Calculated properties

* monoclinic ruthenium platinum nickel silicide (Ru2PtNiSi4) (#6): GGA-PBE formation energy -0.6 eV/atom
* orthorhombic In2GaSb2As (#44): WC calculated band gap 0.0 eV
* orthorhombic magnesium cadmium oxide (Mg3Cd2O5) (#71), in the Mg3Zn2O5 lattice: PBE+D3 calculated smallest direct gap 2.510 eV
* tetragonal barium calcium titanium oxide (BaCaTi2O6) (#123): LAK calculated band gap 2.4 eV
* w-BN (P63mc), +1% biaxial strain in the (10-10) plane: GFN1-xTB (tight binding) energy relative to the unstrained cell 3.643 meV/atom, mean in-plane stress, positive in tension 9.744 GPa
* AlB2-type YB2 (#191), under biaxial strain of +0.8% in the (0001) plane: GGA-PBEsol volume 12 Å³/atom; vs expt.: unstrained YB2 (P6/mmm): volume 11.98 Å³/atom (diffraction)
* Co2Ni2GeSi3 (Pm), +2.4% biaxial strain in the (001) plane: GGA-PBEsol density of states within about 0.2 eV of the Fermi level 0.399 states/eV per atom
* tetragonal barium iron zirconium oxide (BaFe2ZrO6) (#123): GGA-PBEsol (remark: doubtful) lattice constant c 7.455 Å
* CdVN2 (R-3m), on the lattice of MnVN2: GGA-PBE mean distance to the nearest neighbour 2.003 Å, mean distance from the Cd site to its 6 nearest neighbours 2.195 Å
* hexagonal hafnium titanium germanide (Hf3Ti2Ge3) (#193): revTPSS density of states within about 0.4 eV of the Fermi level 0.540 states/eV per atom
* cubic MnZn intermetallic (#221): PBE+SOC density of states within about 0.2 eV of the Fermi level 0.488 states/eV per atom, mean Fermi velocity 3.096 10⁵ m/s, largest spin moment on one atom 2.763 μB; vs expt.: Mn0.50Zn0.50 (alloy, β1, CsCl type, Pm-3m): ordered moment 3.4 μB (for Mn, canted, total Mn moment, neutron diffraction)
* fluorite-type PtAl2 (#225): GGA-PBEsol density of states within about 0.2 eV of the Fermi level 0.393 states/eV per atom, mean Fermi velocity 9.940 10⁵ m/s, shear modulus (Hill average) 41.80 GPa, Young's modulus (Hill average) 114.0 GPa, elastic constant C11 186.9 GPa, elastic constant C12 116.1 GPa
* cubic double perovskite Cs2InBiBr6: r²SCAN volume 41 Å³/atom
* Na2MgMn3O8 (R-3m): PET-OMat-S (machine-learned potential) shear modulus (Hill average) 47.54 GPa, Young's modulus (Hill average) 124.8 GPa, elastic constant C11 194.3 GPa, elastic constant C12 70.42 GPa, elastic constant C13 68.30 GPa, elastic constant C33 196.1 GPa
* rhombohedral In3Ga2P3As2 (#160): SevenNet-0 (machine-learned potential) (remark: without LO-TO splitting) highest zone-center phonon frequency 318 cm-1
* alpha-quartz GeO2: GGA-PBEsol (remark: without LO-TO splitting) highest zone-center phonon frequency 903 cm-1; vs expt.: highest zone-centre phonon 960 cm⁻¹ (Raman)
* tetragonal hafnium zirconium nitride (Hf4ZrN5) (#87): r²SCAN lattice constant a 7.157 Å, lattice constant c 4.529 Å, density 12.53 g/cm³, mean distance to the nearest neighbour 2.239 Å, shortest distance from N to its first shell of neighbours 2.232 Å, longest distance from N to its first shell of neighbours 2.311 Å
* orthorhombic BiOBr (#62), under biaxial strain of +1.5% in the (001) plane: HSEsol calculated band gap 3.6 eV; vs expt.: BiOBr (P4/nmm): optical gap 2.63 eV (powder, undoped solvothermal microspheres)
* Mo2S3Se (P3m1): rev-vdW-DF2 volume 18 Å³/atom
* hafnium sulfide (HfS2), freestanding sheet: GGA-PBEsol lowest optical phonon at the zone centre (negative if imaginary) 152.9 cm⁻¹
* cubic SiGe7 (#215): GGA-PBE formation energy 0.0 eV/atom
* tetragonal Cd3SnS2Te2 (#123), external pressure of 0.5 GPa: r²SCAN density of states within about 0.2 eV of the Fermi level 0.137 states/eV per atom
* calcite-type VBO3 (R-3c), spins alternating (0001) planes: r²SCAN largest spin moment on one atom 1.841 μB
* orthorhombic CoFe intermetallic (#65): PET-OMat-S (machine-learned potential) energy relative to the CuPt type structure -73.19 meV/atom